Simulation summary

PET-OMat-S (machine-learned potential) run on BaZn₂Sn₂ in P4/nmm finished: volume = 26.4 Å³ per atom; vs measured: volume 24.92 Å³/atom (diffraction)
GGA-PBEsol run on TiMo₂ in P2₁/m, (010) facet, 8.8 Å thick layer finished: surface energy = 2.72 J/m²
GGA-PBEsol run on NbSe2, P substituting for Se in a sheet, under +0.5% of biaxial strain in its plane, 12.5% P finished: work function = 5.08 eV
GGA-PBE run on Ge₅Sn₃ in Pm finished: density of states within about 0.4 eV of the Fermi level = 0.100 states/eV per atom
PBEsol+D3(BJ) run on gamma-aluminum trihydride, (010) facet, 7.3 Å thick layer (remark: doubtful: the cells may differ in a second way, such as a distortion that only some of them made, so their differences needn't come from the stated change) finished: theoretical band gap = 2.31 eV; vs measured: bulk AlH3 (R-3c): optical gap 3.72 eV (powder, UV-vis diffuse reflectance absorption edge)
DFT-LDA run on TiSi2-type titanium digermanide, (001) facet, 13.2 Å thick layer finished: density of states within about 0.2 eV of the Fermi level = 0.731 states/eV per atom
DFT-LDA run on Ga3AlN2AsP in Cm finished: mean distance from P to its 4 nearest neighbours = 2.289 Å, mean distance from As to its 4 nearest neighbours = 2.330 Å
r²SCAN run on La₂Co₃ in Cmce, (110) facet, 6.4 Å thick layer (remark: doubtful) finished: work function = 3.01 eV
GGA-PBE run on 15R-zinc monosulfide, Ga-for-Zn substitution (GaZn) (site 3 of 5), x_Ga = 5% (remark: doubtful: the moment doesn't fit the electron count, so bands are partly filled on this k-mesh) finished: net spin moment of the cell = 0.630 μB, largest spin moment on one atom = 0.198 μB
GGA-PBE run on Ni₃Fe in Pmmn, (100) facet, 6.0 Å thick layer finished: density of states within about 0.2 eV of the Fermi level = 1.150 states/eV per atom, spin polarisation near the Fermi level = -70.80 %, largest spin moment on one atom = 2.992 μB
GGA-PBEsol run on ScInGa₂Al₄N₈ in I4mm (remark: doubtful: it includes the strain energy of another functional's geometry) finished: energy of mixing from ScGaAl2N4 and InGaAl2N4 in the P4mm structure = 9.588 meV/atom
HSE06@PBE run on SnGeSSe in R3m, (112̄0) facet, 6.0 Å thick layer finished: theoretical band gap = 1.26 eV
HSE run on MgZrN₂ in R3̄m, (112̄0) facet, 6.4 Å thick layer finished: electron affinity = 1.97 eV
HSE06@PBE run on cristobalite-like germanium(IV) selenide in I4̄2d finished: theoretical smallest direct gap = 2.500 eV; vs measured: GeSe2 (P21/c): band gap 2.5 eV (crystalline)
GGA-PBEsol run on rock-salt zinc monoxide in Fm3̄m, (001) facet, 10.7 Å thick layer finished: electron affinity = 4.42 eV; vs measured: ZnO (phase not stated): electron affinity 4.1 eV (from conduction band level relative to vacuum)
GGA-PBEsol run on BaH₂ (barium dihydride) in Pnma, (001) facet, 15.5 Å thick layer finished: electron affinity = 1.18 eV